rVV10 gives Fe2Co3Ni (C2/m) a magnetization M of 1.7 μB per atom.
DFT-PBEsol gives Ag2CoAl3 (P4/mmm) a magnetization M of 0.1 μB per atom.
HSE12s predicts that 1T-VTe2 has a magnetization M of 0.5 μB per atom.
AM05 predicts that NiAu (P4/nmm) has a magnetization M of 0.2 μB per atom.
DFT-PBEsol predicts that Co2Fe3 (C2/m) ((001) in-plane biaxial strain of -2.4%) has a magnetization M of 2.2 μB per atom.
DFT-HSE06 predicts that VCrPt4 (Pmmm) (-3% [010] uniaxial strain) (remark: doubtful: the cells may be in different spin or electronic states, so their differences needn't come from the stated change) has a magnetization M of 0.8 μB per atom.
DFT-r2SCAN gives MoTlOCl4 (C2) ((100) in-plane biaxial strain of +1.5%) a magnetization M of 0.1 μB per atom.
TM gives MoCd4 (Im-3m) (on the lattice of MoIn4) a magnetization M of 0.4 μB per atom.
DFT-PBEsol predicts that Mn3Co (Pmmm) (remark: doubtful) has a magnetization M of 0.1 μB per atom.
WC gives LiSrCuF6 (P312) (+2.25% uniaxial strain along [1-100], other dimensions held) a magnetization M of 0.2 μB per atom.
r2SCAN+rVV10 gives CuMn2InTe4 (I-42m) a magnetization M of 0.0 μB per atom.
r2SCAN+SOC predicts that CMn2 (P-3m1) has a magnetization M of 1.7 μB per atom.
LDA (VWN) predicts that PtMn (P4/mmm) (+1.6% uniaxial strain along [001]) has a magnetization M of 0.0 μB per atom.
BEEF-vdW gives chalcopyrite AgFeSe2 a magnetization M of 0.0 μB per atom.
optB86b-vdW predicts that CoAl (P6/mmm) has a magnetization M of 0.3 μB per atom.
DFT-r2SCAN predicts that NbMn4In (F-43m) has a magnetization M of 2.3 μB per atom.
PBEsol+SOC gives RuCuBi2O6 (R3) (pressurized to 6 GPa) (remark: not the ground state) a magnetization M of 0.2 μB per atom.
r2SCAN+rVV10 gives CsRb3Ni2O4 (Amm2) a magnetization M of 0.4 μB per atom.
PBEsol+SOC predicts that MoCu2Al (P63/mmc) has a magnetization M of 0.2 μB per atom.
DFT (LDA) predicts that AlCoRhNi (Pmmm) has a magnetization M of 0.4 μB per atom.
PBEsol+SOC gives Fe2Pt3 (I4/mmm) a magnetization M of 1.4 μB per atom.
DFT (LDA) predicts that Co4Al3Ge (P4/mmm) has a magnetization M of 0.0 μB per atom.
DFT-r2SCAN predicts that barium monoferrite (BaFe2S4) (I4/m) has a magnetization M of 0.0 μB per atom.
DFT-PBEsol gives ZnMn2SnO6 (R3) a magnetization M of 0.8 μB per atom.
DFT-r2SCAN predicts that VNi2Zn (P4/mmm) (on the lattice of VRu2Zn) has a magnetization M of 0.7 μB per atom.
DFT-r2SCAN predicts that Sc2Mn2RuSn (C2/m) has a magnetization M of 1.2 μB per atom.
In experiments on FePt (P4/mmm), the net moment is 1.7 μB/atom. DFT (LDA) predicts that fct FePt has a magnetization M of 1.5 μB per atom.
DFT-HSE06 gives KFeI4 (P-4) a magnetization M of 0.0 μB per atom.
DFT-r2SCAN gives ScTi (P-3m1) (superlattice, 2/2 stacking) (remark: doubtful) a magnetization M of 0.3 μB per atom.
DFT-r2SCAN predicts that SrPdMnSi2 (F222) has a magnetization M of 0.7 μB per atom.
DFT-HSE06 gives CuBi2CrO6 (C2/m) a magnetization M of 0.3 μB per atom.
HSE12s predicts that Fe2Si (P-3m1) (remark: doubtful: the cells may be in different spin or electronic states, so their differences needn't come from the stated change) has a magnetization M of 1.9 μB per atom.